Computed values

Crystal; Space group; Case; Method; Remark; net spin moment [Bohr magnetons per atom]; observed
PtVSSe₃; P3m1, #156; -; TPSS; -; 0.21; -
PdNi intermetallic; R3̄m, #166; -; WC; -; 0.51; -
Ge₂V₂Te₅; P3̄m1, #164; applied [11̄00]–[112̄0] shear of +1.5%; rVV10; -; 0.45; -
VO2; I4/mmm; +1% biaxial strain in the (100) plane, other dimensions held; PBEsol; -; 0.33; -
HoB2; P6/mmm; -; PBEsol; -; 1.25; saturation moment per atom 3.003 μB (single crystal, 2 K, SQUID magnetization at 5 T along the easy axis)
ordered FeS₀.₂₅Te₀.₇₅; Pmm2, #25; -; optB88-vdW; -; 0.60; -
triiron tetrasulfide; F4̄3m, #216; -; r²SCAN; -; 0.43; Fe3S4 (Fd-3m): saturation moment per atom 0.4843 μB (powder, 10 K, magnetometry)
ScBi₂FeO₆ (scandium bismuth iron oxide); R3, #146; -1.2% uniaxial strain parallel to [0001]; PBEsol+U; -; 0.50; -
PdCrOSe; Pm, #6; -; WC; -; 0.00; -
Sr₂TiRuO₆ (strontium titanium ruthenium oxide); P4/mmm, #123; at 1.5 GPa; HSE06; -; 0.20; -
CrGeSeTe; R3m, #160; -; PBEsol; -; 1.00; -
CoPdCu intermetallic; P3̄m1, #164; -; LDA (VWN); -; 0.61; -
Cd2MnZnTe4; Cm; -; rSCAN; -; 0.62; -
NbCoNiSi₂ (niobium cobalt nickel silicide); I4̄m2, #119; -; PBE; -; 0.08; -
Ru3HgC; Pm-3m; -3% uniaxial strain along [110], other dimensions held; PBEsol; doubtful; 0.00; -
V6CoNi6; R-3m; -; PBE; -; 0.24; -